Simulation summary

Within r2SCAN+SOC, KRb3Sr4As4 (space group I4mm) is found to have an average electron effective mass of 0.25 m0.

Within r2SCAN+rVV10, AgPd (space group P4/mmm) (3 + 3 superlattice) is found to have a mean density of states in a window of roughly ±0.4 eV centred on E$_F$ of 0.847 states/eV per atom, an intraband plasma frequency ω$_p$ (isotropic average) of 5.529 eV, an ab-plane unscreened plasma frequency of 5.861 eV, a free-carrier plasma energy in the c direction of 4.795 eV, a product of resistivity and electron mean free path, averaged over directions of 9.402 10⁻¹⁶ Ω m² and a (ρλ)_ab of 7.979 10⁻¹⁶ Ω m².

Within HSE, ReRhCoSi (space group F$\bar{4}$3m) is found to have an elastic stiffness c44 of 90.89 GPa, a maximum local spin moment of 2.046 μ_B, an isotropic Poisson ratio (VRH) of 0.372, a polycrystalline P-wave velocity of 5.250 km s⁻¹, an aggregate shear-wave velocity V$_S$ of 2.371 km s⁻¹ and a θ$_D$ from the mean sound velocity of 334.9 K.

As measured, TeOF2 (P21) has a volume of 15.07 Å³/atom (diffraction). TeOF$_2$ (space group Pca2$_1$) was studied in r2SCAN+D3(BJ), where its volume per atom equals 16.1 A^3/atom.

Within rVV10, Si$_2$Sb$_2$TeSe$_5$ (space group P1) (at a pressure of 2 GPa) is found to have a volume per atom of 26.7 A^3/atom.

MnAl4 (space group Im-3m) was studied in HSE, where its volume per atom equals 18.4 A^3/atom.

Mg$_2$In$_2$S$_2$Se$_3$ (space group P$\bar{3}$m1) was studied in rVV10, where its volume per atom equals 25.2 A^3/atom.

Within PET-MAD-S 1.6 (machine-learned potential), PbAg$_2$S$_2$ (space group P$\bar{3}$m1) is found to have a bulk modulus B of 60 GPa.

cubic BaPbO3 (space group Pm-3m) was studied in GGA-PBEsol, where its mean density of states in a window of roughly ±0.2 eV centred on E$_F$ equals 0.445 states/eV per atom.

Rh$_3$Sn (space group Pm$\bar{3}$m) was studied in r²SCAN, where its mean density of states in a window of roughly ±0.2 eV centred on E$_F$ equals 0.926 states/eV per atom, its Fermi velocity averaged over the Fermi surface equals 3.530 10⁵ m/s, its intraband plasma frequency ω$_p$ (isotropic average) equals 4.965 eV and its product of resistivity and electron mean free path, averaged over directions equals 8.751 10⁻¹⁶ Ω m².

Within GGA-PBEsol, Sr$_2$YScAg$_4$Zn$_2$ (space group C222) is found to have a minimum optical phonon frequency ω$_{min}$ at the Γ point (imaginary modes negative) of 26.60 cm-1.

Within r2SCAN+SOC, In$_2$AlGaS$_4$ (space group I$\bar{4}$2m) is found to have a formation enthalpy of -0.88 eV per atom.

Within r2SCAN+rVV10, CaInSI (space group R3m) is found to have a unit-cell parameter a of 4.151 Å, a c lattice constant of 25.22 Å, a D$_{calc}$ of 4.154 g cm⁻³, a mean NN distance of 2.936 Å and an average bond length from I to its 3 closest atoms of 3.126 Å.

Al2CS (space group P-4m2) was studied in r²SCAN (remark: without LO-TO splitting), where its ω$_{max}$(Γ) equals 720 cm-1.

Within GGA-PBEsol, VZrCN (space group P4/nmm) (on the lattice of VTiCN) is found to have a mean NN distance of 1.989 Å and an average nearest-neighbor distance at the 6-coordinate Zr site of 2.110 Å.

Within PBEsol+D3, Ag$_3$SeF (space group R3) (remark: doubtful: it relaxed to a cell whose proportions differ from the given one's by over 8%) is found to have a formation enthalpy of -0.37 eV per atom.

Within HSE, MoW2 (space group Cmme) (remark: doubtful: it includes the strain energy of another functional's geometry) is found to have a formation enthalpy of 0.00 eV per atom.

Nb$_{11}$Os (space group Immm) (at a pressure of 3 GPa) was studied in LDA, where its mean density of states in a window of roughly ±0.4 eV centred on E$_F$ equals 1.095 states/eV per atom.

In the lab, unstrained ZnSe (F-43m) shows an electronic permittivity of 5.9 and a refractive index of 2.42 (at 7000 nm). wurtzite zinc monoselenide (under biaxial strain of -4.5% in the (10$\bar{1}$0) plane) was studied in GGA-PBEsol, where its minimum optical phonon frequency ω$_{min}$ at the Γ point (imaginary modes negative) equals 43.44 cm-1, its average electronic part of the relative permittivity equals 7.263 and its directionally averaged long-wavelength refractive index equals 2.695.

TaW$_2$Nb (space group C2/m) was studied in GGA-PBEsol, where its minimum optical phonon frequency ω$_{min}$ at the Γ point (imaginary modes negative) equals 140.1 cm-1, its electron-phonon mass enhancement parameter λ equals 0.329 and its 300 K electron mean free path equals 13.35 nm.

Within r2SCAN+D3(BJ), InS (space group R-3m) is found to have a minimum optical phonon frequency ω$_{min}$ at the Γ point (imaginary modes negative) of 48.33 cm-1, an isotropic average of the lattice thermal conductivity tensor at 300 K of 10.98 W/m-K, a lattice thermal conductivity κ$_⊥$ (normal to c) at 300 K of 15.41 W/m-K, a c-axis κ$_{lat}$ at 300 K of 2.117 W/m-K and a mean phonon thermal conductivity κ$_{ph}$ at 300 K, excluding phonon-isotope scattering of 11.07 W/m-K.

HfZr3W4N4 (space group I4mm) was studied in HSE, where its mean density of states in a window of roughly ±0.4 eV centred on E$_F$ equals 0.331 states/eV per atom, its Hill shear modulus equals 161.0 GPa, its Hill-averaged Young's modulus equals 406.3 GPa, its elastic stiffness c11 equals 531.6 GPa, its elastic stiffness c12 equals 158.5 GPa and its elastic stiffness c13 equals 170.2 GPa.

PNO2F6 (space group C2/m) (at 1 GPa) was studied in HSE06+BSE, where its E$_B$ of the lowest-lying direct exciton equals 3.174 eV, its optical gap (lowest bright exciton) equals 3.724 eV and its refractive index at 589 nm including excitonic effects equals 1.481.

Within MACE-MPA-0 (machine-learned potential), CaSc2ZrO6 (space group R-3) is found to have a formation enthalpy of -3.47 eV per atom.

Within r2SCAN+D3(BJ), Y2B2O4SeS (space group Cm) is found to have a formation enthalpy of -2.76 eV per atom.

Within r²SCAN, AlBP$_2$ (space group R3m) (-1% axial strain in the [0001] direction) is found to have a minimum optical phonon frequency ω$_{min}$ at the Γ point (imaginary modes negative) of 142.7 cm-1, an isotropic average of the lattice thermal conductivity tensor at 300 K of 61.03 W/m-K, a lattice thermal conductivity κ$_⊥$ (normal to c) at 300 K of 59.70 W/m-K, a c-axis κ$_{lat}$ at 300 K of 63.68 W/m-K and a mean phonon thermal conductivity κ$_{ph}$ at 300 K, excluding phonon-isotope scattering of 61.83 W/m-K.

Sr$_2$Se$_3$ (space group I4$_1$md) (at a pressure of 4 GPa) was studied in PET-OMat-S (machine-learned potential), where its minimum optical phonon frequency ω$_{min}$ at the Γ point (imaginary modes negative) equals 40.27 cm-1.

La$_3$NbO$_7$ (space group Cmcm) was studied in B3LYP, where its computed direct gap E$_g$,dir equals 4.921 eV.

NaLi$_2$O$_9$ (space group Imm2) was studied in r²SCAN, where its D$_{calc}$ equals 2.415 g cm⁻³, its mean NN distance equals 1.554 Å, its unit-cell parameter a equals 5.054 Å, its cell parameter along the b axis equals 8.687 Å, its c lattice constant equals 5.663 Å and its average bond length from Li to its 6 closest atoms equals 2.156 Å.

Within GGA-PBEsol, MgTi$_2$Ir$_3$ (space group P4/mmm) is found to have a formation enthalpy of -0.75 eV per atom.

Hf$_2$Cr$_3$Mn (space group R$\bar{3}$m) (+2.4% axial strain in the [11$\bar{2}$0] direction) was studied in GGA-PBEsol, where its mean density of states in a window of roughly ±0.2 eV centred on E$_F$ equals 0.689 states/eV per atom, its energy difference ΔE with respect to the unstrained lattice equals 5.194 meV atom⁻¹ and its uniaxial normal stress (compression negative) equals 4.927 GPa.

Within r²SCAN, BaSrTe$_2$ (space group P4/mmm) is found to have a unit-cell parameter a of 4.879 Å, a c lattice constant of 6.898 Å, a D$_{calc}$ of 4.855 g cm⁻³, a mean NN distance of 3.449 Å and an average bond length from Sr to its 6 closest atoms of 3.450 Å.